* Zn(OH)₂·H₂O in Pc, monoclinic: r2SCAN+rVV10 enthalpy of formation -1.19 eV per atom
* calcium carbodiimide in R3̄m, rhombohedral: r²SCAN enthalpy of formation -1.02 eV per atom [experiment: formation enthalpy = -84 kcal/mol, or -0.911 eV/atom (298 K)]
* Cu₂ZnTcO₆ in P1̄, triclinic: r²SCAN average volume per atom 10.5 Å³ per atom
* (AsClF2)(AsCl2F) in P1: r2SCAN+rVV10 ρ 2.79 g/cm3, cohesion energy 3.15 eV per atom
* Sr2Ca3Y4O11 in C2/m: GGA-PBE average volume per atom 14.9 Å³ per atom
* ScMgPd in P6̄2m, hexagonal: GGA-PBE ρ 4.99 g/cm3, energy above the convex hull of competing phases 7 meV/atom, cohesion energy 3.72 eV per atom, total density of states (TDOS) at EF 0.98 per eV per atom
* LaMn₂AcO₆ in R32, rhombohedral: r²SCAN net magnetization 0.80 μ_B/atom
* BaDy₂NiO₅ in Immm, orthorhombic: GGA-PBE enthalpy of formation -2.70 eV per atom
* YBeNS in P6₃mc, hexagonal: r2SCAN+rVV10 average volume per atom 15.2 Å³ per atom
* lanthanum zinc titanate in I4/m, tetragonal: HSE06 computed bandgap 4.61 eV [experiment: La2ZnTiO6 (P21/c): band gap = 3.9 eV (powder, diffuse reflectance)]
* calcium zinc oxysulfide in P3m1, trigonal: r²SCAN computed bandgap 3.30 eV [experiment: CaZnOS (P63mc): optical gap = 4.5 eV (the peak of the host exciton's band, not its onset, at 10 K, by luminescence excitation spectroscopy, on a powder)]
* Ca₂MnTe₃ in P3̄m1, trigonal: r²SCAN enthalpy of formation -1.42 eV per atom
* Ti₃Ge in Cmcm, orthorhombic, spin-restricted: r²SCAN average volume per atom 16.7 Å³ per atom
* beryllium diboride in Cmcm, orthorhombic: r²SCAN net magnetization 0.00 μ_B/atom
* Cs₂PdTeO₅ in C2/m, monoclinic: r²SCAN computed Eg^dir 2.05 eV
* H₂SeCl₂O₄ in Cm, monoclinic: r2SCAN+D4 computed bandgap 3.21 eV
* NaNiGaF₆ in P3̄1c, trigonal: r2SCAN+U (remark: the magnetic order is undecided) largest atomic magnetic moment 1.75 μB, volume magnetization μ0M 0.21 T, E(lowest non-FM order) − E(FM) 0.0 meV per magnetic atom
* LiInRh4O8 in F-43m: r²SCAN net magnetization 0.00 μ_B/atom
* DyPt₂B in P6₂22, hexagonal: GGA-PBE (remark: 4f moments left out) net magnetization 0.00 μ_B/atom
* CuAlSi2As4 in I-4: HSEsol computed Eg^dir 1.34 eV, ρ 4.48 g/cm3, energy above the convex hull of competing phases -12 meV/atom
* La3SbO3 in C2/m: r2SCANh computed bandgap 1.44 eV
* AgCuO in I4/mmm, tetragonal, spin-restricted: HSE06 computed Eg^dir 2.36 eV, ρ 6.34 g/cm3
* Gd₂InGe₂ in P4/mbm, tetragonal, element: H: r²SCAN mean hydrogen binding energy in the H-filled host -0.07 eV
* RbPbLu₄Te₄ in R3̄m, rhombohedral: r²SCAN ρ 7.96 g/cm3, energy above the convex hull of competing phases 28 meV/atom, cohesion energy 4.27 eV per atom, total density of states (TDOS) at EF 0.28 per eV per atom
* Er₂Ni₂In in P4/mbm, tetragonal: r²SCAN (remark: the crystal is unstable) energy released on O₂ uptake 12.16 eV per molecule
* RbSCN in R3m: r²SCAN enthalpy of formation -0.47 eV per atom [experiment: RbSCN (Pbcm): formation enthalpy = -226 kJ/mol (298 K)]
* Sr₂ScUO₆ in I4/m, tetragonal: GGA-PBE enthalpy of formation -3.25 eV per atom
* Mo2CoB2 in P4/mbm: r²SCAN average volume per atom 10.3 Å³ per atom
* CsMgAsO₄ in P2₁/c, monoclinic: G0W0 from r2SCAN computed difference between the direct and fundamental G0W0 band gaps without excitonic effects 0.07 eV
* MgMnO3 in R-3: r2SCAN+rVV10 net magnetization 0.00 μ_B/atom
* TlGaF₄ in I4/mcm, tetragonal: r2SCAN+rVV10 enthalpy of formation -2.66 eV per atom
* Sr₂Ni₃Sn₃O₁₂ in C2, monoclinic: r²SCAN computed bandgap 1.01 eV